Computed values

ordered Ta<sub>0.5</sub>Nb<sub>0.5</sub>N (P-6m2, no. 187), +1% (0001) biaxial strain | DFT (PBE) | density of states N(E) averaged over approximately E<sub>F</sub> ± 0.2 eV: 0.203 states/eV per atom | mean Fermi speed: 4.446 10⁵ m/s | strain-induced change in total energy: 4.588 meV per atom | mean in-plane normal stress in the tension-positive convention: 7.123 GPa
HfSn<sub>2</sub>S<sub>3</sub>Se<sub>3</sub>, sheet | r2SCAN meta-GGA (remark: doubtful) | conduction band minimum below the vacuum level: 5.73 eV
WCoBa2O6 (Fm-3m), (001)-plane biaxial strain: +1.5%, cell clamped out of plane | r2SCAN+rVV10 | net magnetic moment μ: 0.30 μB per atom; vs lab value: unstrained WCoBa2O6 (Fm-3m): saturation moment per atom = 0.21 μB (in a saturating field, 1.6 K, pulsed-field magnetization)
I2O5 (P21/c), -3% biaxial strain in the (010) plane | r2SCAN meta-GGA | electron band mass: 0.81 mₑ